Calculated properties

Compound, Symmetry, observed, Method, Remark, ΔH_f [eV/atom]
TaPd3, P21/m, TaPd3 (I4/mmm): formation enthalpy -144.4 kJ/mol (direct synthesis calorimetry at 1473 K), TM, doubtful: it includes the strain energy of another functional's geometry, -0.47
GaRh3, #59, -, HSE, doubtful: it includes the strain energy of another functional's geometry, -0.43
Cd2Pd3Ag3, #69, -, HSE, doubtful: it includes the strain energy of another functional's geometry, -0.32
Sn3Pb3SeTe5, #10, -, GGA-PBEsol, -, -0.35
Pt3YAs, #107, -, MACE-MPA-0 (machine-learned potential), -, -0.82
Cu2Ni3Ru2, #166, -, r2SCAN+rVV10, doubtful: it includes the strain energy of another functional's geometry, 0.15
Hg4MgSTeSe3, #6, -, GGA-PBEsol, -, -0.34
CrInCs2Cl6, #225, -, TPSS, not the ground state; doubtful: it includes the strain energy of another functional's geometry, -1.49
GaAl3Mg2S4Se4, #1, -, r²SCAN, -, -1.22
Cd3S2Se, #9, -, PET-MAD-S 1.6 (machine-learned potential), -, -0.81
As2Se3 (arsenic triselenide), #62, "As2Se3 (monoclinic, P21/c): formation enthalpy -102.5 kJ/mol (298.15 K)", r2SCAN+rVV10, doubtful: it includes the strain energy of another functional's geometry, -0.10
TiHfGe4, #38, -, AM05, doubtful: it includes the strain energy of another functional's geometry, -0.51
Mg4Rb3CsP4, #107, -, r²SCAN, -, -0.78
ZnCd2BeS4, #160, -, r²SCAN, -, -0.85
Cu3Ni3Ti2, #155, -, r²SCAN, -, -0.26
MoW6, #139, -, SevenNet-l3i5 (machine-learned potential), -, -0.01
Hf2RuZn, P4/mmm, -, GGA-PBEsol, -, -0.46
CuRb5Sb2, #166, -, r²SCAN, -, -0.47
PtPdLa2Si2, #7, -, BEEF-vdW, doubtful: it includes the strain energy of another functional's geometry, -1.01
Au16PtPd3U4, #215, -, BEEF-vdW, doubtful: it includes the strain energy of another functional's geometry, -0.14
ZnAgPtSc, #216, -, r²SCAN, -, -0.65
SnInAu, #131, -, SCAN, doubtful: it includes the strain energy of another functional's geometry, -0.27
ZrP2O7 (zirconium pyrophosphate), #58, -, SevenNet-0 (machine-learned potential), -, -2.66
Ir4As4TeSe3, #146, -, HSE, -, -0.70